Computed values

1. B₃N₂P [Imm2, orthorhombic], +1.6% uniaxial strain along [100]: LDA cell volume per atom 7.6 Å³/atom
2. InNa₂AgO₂ [I4mm, tetragonal]: MACE-MPA-0+D3(BJ) (machine-learned potential) cell volume per atom 16.7 Å³/atom
3. PbRuO4 [P-421m], -2% biaxial strain in the (100) plane: PBEsol cell volume per atom 12.2 Å³/atom
4. ordered Mg₀.₂Zn₀.₈O [C2/m, monoclinic], +1.5% uniaxial strain along [001]: PET-OMAD-S (machine-learned potential) cell volume per atom 9.7 Å³/atom
5. gaspéite (NiCO₃), spins alternating (10-10) planes: PBE cell volume per atom 9.2 Å³/atom; vs observed: NiCO3 (R-3c): volume = 9.05 Å³/atom (diffraction)
6. ordered InP₀.₂₅As₀.₇₅ [Amm2, orthorhombic]: GFN1-xTB (tight binding) cell volume per atom 27.7 Å³/atom
7. K₂NaGdCl₆ [Fm3̄m, cubic]: PBE+U cell volume per atom 31.4 Å³/atom
8. ordered Zr₀.₅Ti₀.₅Ge [Pmma, orthorhombic], -1% biaxial strain in the (001) plane: PBEsol cell volume per atom 17.0 Å³/atom
9. ordered In₀.₂₅Ga₀.₅Al₀.₂₅Sb [Pmm2, orthorhombic]: r2SCAN cell volume per atom 30.5 Å³/atom
10. FePdNi₆ [P4/mmm, tetragonal], +1.5% biaxial strain in the (001) plane: PBEsol cell volume per atom 11.2 Å³/atom
11. ordered CaCd₃Si₀.₅Ge₀.₅ [P4mm, tetragonal], -1.6% uniaxial strain along [001]: MACE-MPA-0 (machine-learned potential) cell volume per atom 24.5 Å³/atom
12. Pt₄Bi₇Sb [R3, rhombohedral], +1.6% biaxial strain in the (0001) plane: PBEsol cell volume per atom 25.3 Å³/atom
13. ordered Ga₀.₅Al₀.₅N [P3m1, trigonal], +0.5% biaxial strain in the (0001) plane: PBE cell volume per atom 11.3 Å³/atom
14. ordered TiGe₀.₅Si₁.₅ [P2/c, monoclinic], +2% biaxial strain in the (001) plane: PBEsol cell volume per atom 14.7 Å³/atom
15. HfSnO₄ [R3̄m, rhombohedral]: LAK cell volume per atom 11.0 Å³/atom
16. EuSrVO₄ [I4mm, tetragonal], -2% uniaxial strain along [100]: PET-OMat-S (machine-learned potential) cell volume per atom 13.5 Å³/atom
17. NbP [I4₁md, tetragonal], -3% uniaxial strain along [110]: LDA cell volume per atom 15.3 Å³/atom
18. rock-salt NaCl [Fm3̄m, cubic], at 2 GPa: revPBE cell volume per atom 22.9 Å³/atom; vs observed: NaCl (Fm-3m) at ambient pressure: volume = 21.99 Å³/atom (293 K, diffraction)
19. ZrWS4 [P-6m2]: rev-vdW-DF2 cell volume per atom 20.0 Å³/atom
20. HfMn₆Sn₆ [P6/mmm, hexagonal]: PBE cell volume per atom 17.4 Å³/atom
21. Li₃VF₇ [R3m, rhombohedral]: PBE+U cell volume per atom 13.4 Å³/atom
22. K3Na2Cl5 [Immm]: PBEsol cell volume per atom 26.8 Å³/atom
23. InSb₃Te₆ [R3m, rhombohedral]: vdW-DF-C09 cell volume per atom 32.0 Å³/atom
24. TiGeSi2N4O2 [P1], -1% uniaxial strain along [010]: PET-OMAD-S (machine-learned potential) cell volume per atom 13.4 Å³/atom